DFT results

[HSE06@PBE] α-rhombohedral boron, at 7.5 GPa: calculated smallest direct gap = 2.114 eV [experiment: B (amorphous): smallest direct gap 2.08 eV (298 K, onset of direct absorption, tentative assignment, 0.37 um film, optical absorption)]
[r2SCAN] rutile SnO2 (P42/mnm): mean electron effective mass = 0.21 electron masses [experiment: electron mass 0.3 m_e (density-of-states)]
[optB88-vdW] HfTi2N3 (I4/mmm, #139): volume = 10.4 Å³ per atom
[Stillinger-Weber (force field)] zinc-blende cadmium telluride, under uniaxial strain of -1% in the [111] direction: volume = 34.3 Å³ per atom [experiment: unstrained CdTe (F-43m): volume 34.01 Å³/atom (diffraction)]
[rSCAN] silver subfluoride (Ag2F) (P-3m1): density of states within about 0.2 eV of the Fermi level = 0.110 states/eV per atom
[r2SCAN] TaCo3 (Pm-3m), on the lattice of TaIr3: density of states within about 0.2 eV of the Fermi level = 1.700 states/eV per atom, mean Fermi velocity = 2.028 10⁵ m/s, spin polarisation near the Fermi level = -5.19 %, largest spin moment on one atom = 1.614 μB
[PBEsol] ScInN2 (R-3m), +2.4% biaxial strain in the (10-10) plane, other dimensions held: mean distance to the nearest neighbour = 2.278 Å, shortest distance from N to its first shell of neighbours = 2.258 Å, longest distance from N to its first shell of neighbours = 2.369 Å
[PET-OMat-S (machine-learned potential)] AlB3P4 (P-43m): energy of mixing from BP and AlP in the F-43m structure = 255.9 meV/atom
[HSE06@PBE] GaAl2N3 (I-4m2): calculated smallest direct gap = 4.564 eV [experiment: GaAl2N3 (alloy, P63mc): band gap 4.87 eV (film, optical transmittance and reflectance)]
[PBEsol] CaCu5 (P6/mmm, #191), constrained to the CaPd5 lattice: density of states within about 0.2 eV of the Fermi level = 0.424 states/eV per atom, Drude plasma energy (mean over directions) = 6.350 eV, Drude plasma energy (in the basal plane) = 5.462 eV, Drude plasma energy (along c) = 7.830 eV, resistivity times mean free path, ρλ (mean over directions) = 10.30 10⁻¹⁶ Ω m², resistivity times mean free path, ρλ (in the basal plane) = 13.11 10⁻¹⁶ Ω m²
[TASK] CsLaS2 (R-3m): mean electron effective mass = 0.67 electron masses
[PBEsol] fcc aluminum, under uniaxial strain of +1% in the [001] direction: resistivity at 300 K = 2.4 μΩ cm [experiment: unstrained Al (fcc, Fm-3m): resistivity 2.66 μΩ cm (300 K, eddy current conductivity)]